formula; space group; system; method; remark; total magnetic moment per atom [μ_B/atom]; measured
rhombohedral ZrNb₂CrC₄; R3m; -; GGA-PBEsol; -; 0.20; -
tetragonal Ti₂Co₃Ni₂Al₃; P4mm; under 6 GPa; GGA-PBEsol; doubtful: the run may have ended in a false, metastable or unconverged electronic or spin state; 0.00; -
cubic Ti₇FeN₂; Fm3̄m; -; AM05; not the ground state; 0.17; -
BaMnNiAs2; I-4m2; spins parallel; BEEF-vdW; -; 0.60; -
Hf2TiTaO8; C2/m; -; GGA-PBEsol; -; 0.08; -
triclinic C₇H₇Cl₂CuN₇; P1̄; under 1.5 GPa; r2SCAN+D3(BJ); -; 0.04; -
hexagonal ScCo₅; P6/mmm; -; vdW-DF-C09; -; 1.07; -
O3-LiCrO₂; -; AFM stacking of FM (101̄1) layers; r2SCAN meta-GGA; -; 0.00; -
monoclinic Cr₂Ga₂SeS₅; Cm; AFM stacking of FM (001) layers; rev-vdW-DF2; -; 0.00; -
cubic Fe₈Co₄GaGe₃; P4̄3m; -; HISS; -; 1.91; -
trigonal Ba₃Mn₂FeO₉; P3m1; +1.5% equibiaxial strain in (0001); GGA-PBEsol; -; 0.27; -
tetragonal Fe₃GaCd₂; P4/mmm; -; r2SCAN meta-GGA; -; 1.36; -
NbMnRuGa; F-43m; -; r2SCAN+rVV10; -; 0.89; -
orthorhombic SmAuGe; Cmc2₁; -; GGA-PBEsol; -; 0.00; -
orthorhombic Ni₃Ag₅; Cmmm; magnetic ordering: ferromagnetic; GGA-PBEsol; doubtful; 0.08; -
orthorhombic CrNi₃; Pmmm; +1% equibiaxial strain in (001); r2SCAN meta-GGA; -; 0.90; -
Fe5CoSi2; P-4m2; -; r2SCAN meta-GGA; -; 1.52; -
tetragonal BaYMn₄P₄; P4/mmm; under 1.5 GPa; HSE06 hybrid DFT; -; 1.70; -
MnNiSeS3; Cm; -; HSE06 hybrid DFT; -; 0.45; -
cubic SrVO₃; -; under +2.25% shear between [110] and [001]; GGA-PBEsol; doubtful: the k-mesh, or the interpolation on it, may be too coarse; 0.07; -
D022 VPt₃; -; -; DFT-LDA; -; 0.12; saturation moment per atom 0.025 μB (4.2 K, high-field magnetization to 150 kOe)
tetragonal MnFe₂Si; P4/mmm; moments aligned ↑↑↓; DFT-LDA; -; 0.29; MnFe2Si (Fm-3m): saturation moment per atom 0.625 μB (isothermal magnetization at 100 K)
hexagonal LaCo₂Ga; P6₃/mmc; with the lattice vectors of LaPd₂Ga; GGA-PBEsol; -; 0.27; -
trigonal CoAu₂SnIn; P3m1; magnetic ordering: ferromagnetic; GGA-PBEsol; -; 0.18; -